Computed values

tetragonal K5Te3 (I4/mcm, #140); PBE; net magnetic moment μ 0.1 μB/atom
tetragonal NaIrPb (P4/nmm, #129); r2SCAN; heat of formation -0.1 eV per atom
monoclinic ThGe2O6 (C2/m, #12); DD-r2SCANH with spin-orbit coupling; offset of the lowest direct gap above the band gap computed with DD-r²SCANH 0.05 eV
BaMg2Ag (Cmcm); PBE; bulk modulus B 26 GPa
monoclinic Y2Co9Ni6Cu2 (C2/m, #12); r2SCAN; calculated E_gap 0.0 eV
moncheite (PtTe2); r2SCAN+D4; volume per atom 25 Å³/atom [lab value: volume = 24.43 Å³/atom (diffraction)]
Fe3Ir4Al (P-3m1); r2SCAN; ρ 14.89 g/cm^3; E_compound − E_competing phases 3 meV per atom; cohesive energy 6.17 eV per atom; N(E_F) 0.29 per eV per atom
tetragonal CaMn2Sn2 (I4/mmm, #139); r2SCAN; largest atomic magnetic moment 3.99 Bohr magnetons; volume magnetization μ_0M 0.00 T; absolute DOS spin polarization at E_F 0.0 %; E(lowest non-FM order) − E(FM) -115 meV per magnetic atom
tetragonal K2CuAuCl6 (I4/m, #87); HSEsol; heat of formation -1.2 eV per atom
AuCl (Ibam); r2SCAN+D4; volume per atom 25 Å³/atom
Cs2FeO(PO4) (Cc), transition: Néel; r2SCAN linear response; Curie-Weiss temperature from linear response -1039 K; width of the magnon spectrum calculated by linear response 119 meV; magnon velocity from linear response 56.4 km s⁻¹
tetragonal UFeCoSi2 (P4/nmm, #129), NSP calculation; r2SCAN; volume per atom 14 Å³/atom
monoclinic AlNbO4 (C2/m, #12); PBE; heat of formation -2.8 eV per atom
monoclinic TaCl4 (C2/m, #12); r2SCAN; volume per atom 26 Å³/atom [lab value: volume = 24.57 Å³/atom (diffraction)]
U3Rh4Ge4 (Immm), temperature: 1600; PET-OMat, by classical dynamics; mean linear thermal expansion coefficient from 300 to 1600 K by molecular dynamics with a universal interatomic potential 15.9 ppm/K
tetragonal BeInAlTe4 (I-4, #82); r2SCAN; heat of formation -0.5 eV per atom